Calculated properties

Crystal; Space group; System; Functional; Remark; Result; measured
TiSe; Pnma, no. 62; -; PBEsol+DMFT; -; "largest lasting magnetic moment of any d shell in the paramagnetic regime 0.243 μ_B; largest instantaneous d-shell magnetic moment 1.636 μ_B; mass enhancement factor 1.350"; -
Cu5AgSi; P4/mmm; -; GGA-PBEsol; -; wavenumber of the lowest-lying optical phonon at the Brillouin zone centre (negative if imaginary) 90.57 1/cm; -
Mn2FeNi; Pmm2; -; GGA-PBEsol; -; V/N 10.1 A^3/atom; -
ZnTe; P6422; +0.75% uniaxial strain along [0001]; HSE; -; V/N 26.2 A^3/atom; unstrained ZnTe (F-43m): volume = 28.22 Å³/atom (diffraction)
AlYF6; Fm-3m, no. 225; biaxially strained by +3% in the (001) plane; HISS; -; "calculated lowest direct bandgap 10.36 eV; strain energy 21.93 meV atom⁻¹; direction-averaged in-plane stress σip (positive for tension) 6.946 GPa"; -
Zn6AuCu2Nb3; Cmmm, no. 65; -; optB88-vdW; -; V/N 14.8 A^3/atom; -
half-Heusler ScPtSb; F-43m; -; GGA-PBEsol; -; "density 9.552 g cm⁻³; mean NN distance 2.734 Å; unit-cell edge length a 6.313 Å; average distance from the Sc site to its 4 nearest neighbors 2.734 Å"; a = 6.312 Å (powder)
Ni3Hf; Pm-3m, no. 221; fixed HfIr3 cell; SOGGA; -; calculated band gap Eg 0.00 eV; -
In2Ga2PSb3; P3m1; +1.6% uniaxial strain along [0001]; PET-OMAD-S (machine-learned potential); -; wavenumber of the lowest-lying optical phonon at the Brillouin zone centre (negative if imaginary) 27.62 1/cm; -
In2Zn3O6; R3m, no. 160; biaxially strained by +3% in the (0001) plane; HSE; -; V/N 13.2 A^3/atom; -
GaCoRuGe; F-43m, no. 216; -; MACE-MPA-0 (machine-learned potential); -; "polycrystalline longitudinal sound velocity 5.359 km s⁻¹; polycrystalline transverse sound velocity 2.458 km s⁻¹; elastic Debye temperature θD 350.6 K"; -
GaAlN2; I-42d; +1.6% biaxial strain in the (100) plane; optB88-vdW; -; calculated band gap Eg 2.93 eV; -
Cs4TlI3Cl2; P1; -; optB88-vdW; doubtful: it includes the strain energy of another functional's geometry; E_mix (ref. Cs4TlCl5 and Cs4TlI5, both I4) 17.27 meV atom⁻¹; -
Ir2Mg; Fd-3m, no. 227; -; r²SCAN; -; formation energy -0.21 eV atom⁻¹; -
CoIrGeSi; Pmn21, no. 31; -; r²SCAN; -; formation energy -0.36 eV atom⁻¹; -
RhZrAs; F-43m, no. 216; -; r²SCAN; -; V/N 18.7 A^3/atom; -
Li4OBrI; I4mm, no. 107; -; TASK; -; average electron effective mass 1.07 m₀; -
SiZrCN; R3m, no. 160; -; OFR2; -; calculated band gap Eg 0.00 eV; -
CuCo2Ti3; P4/mmm, no. 123; biaxially strained by +1.5% in the (001) plane; GGA-PBEsol; -; V/N 13.2 A^3/atom; -
Nb2HfN3; P-6m2, no. 187; -; HSE12s; -; DOS near EF (about ±0.4 eV) 0.228 states/eV per atom; -
InGa3N4; P-43m; -; DFT-LDA; doubtful: it includes the strain energy of another functional's geometry; formation energy -0.54 eV atom⁻¹; -
Cd4SSeTe2; R3m; +1% biaxial strain in the (0001) plane; DFT-LDA; -; V/N 29.9 A^3/atom; -
Cd2MgSe2Te; Cm, no. 8; -; r²SCAN; without LO-TO splitting; maximum zone-center phonon frequency (no LO-TO splitting) 279 1/cm; -
TaLa3O7; C2221, no. 20; -; GGA-PBEsol; -; "wavenumber of the lowest-lying optical phonon at the Brillouin zone centre (negative if imaginary) 26.54 1/cm; mean high-frequency relative permittivity 4.844; direction-averaged n(0) 2.201"; -